1. trigonal Al₂GaInSb₄ (#156): PBEsol E_form -0.08 eV atom⁻¹
2. Ge2BiSbTe5 (R3m): optB88-vdW incompressibility 30 GPa
3. tetragonal GaNaS₂ (#122): PET-MAD-S 1.6 (machine-learned potential) GH 10.55 GPa, modulus of elasticity (Hill average) 28.85 GPa, Poisson's ratio (Voigt–Reuss–Hill average) 0.368, longitudinal sound velocity vl (polycrystalline) 4.197 km s⁻¹, transverse elastic wave velocity in the polycrystal 1.920 km s⁻¹, elastic-constant Debye temperature TD 227.3 K
4. hexagonal germanium(IV) selenide (#180): r2SCAN electron band mass 0.09 mₑ
5. 4H-SnS2 (P63mc), +0.8% biaxial strain in the (0001) plane: PBE+D3(BJ) computed minimum direct band gap 1.426 eV; vs lab value: unstrained SnS2 (CdI2 type (C6), P-3m1): smallest direct gap 2.88 eV (direct transition, optical absorption)
6. Ga₄In₂Se₃S₃, sheet: PBE electron band mass 0.21 mₑ
7. monoclinic Pt₄SiGe₃ (#6), +2% biaxial strain parallel to (001): PBEsol mean atomic volume 16.2 Å^3/atom
8. monoclinic Ga₂In₂N₃As (#6), +1.5% [100] uniaxial strain: PBE mean atomic volume 16.6 Å^3/atom
9. hexagonal zinc(II) sulfide (#194), atoms initially in the NiAs-type arrangement: PET-MAD-S 1.6+D3(BJ) (machine-learned potential) energy relative to the P63/mmc phase 21.41 meV per atom
10. K2PdC2 (P-3m1): LDA lattice parameter along the a axis 4.959 Å, unit cell dimension c 5.187 Å, density 3.136 g/cm³, average nearest-neighbour interatomic distance 2.061 Å; vs lab value: a = 5.076 Å (4 K, neutron powder diffraction)
11. monoclinic Re₂VAs₆ (#10): PBE lattice parameter along the a axis 5.633 Å, b lattice parameter 2.984 Å, unit cell dimension c 19.27 Å, lattice angle β of the conventional cell 90.30 °
12. β-trisilicon tetranitride (#176): r2SCAN+D4 energy relative to the Fd3̄m phase -144.4 meV per atom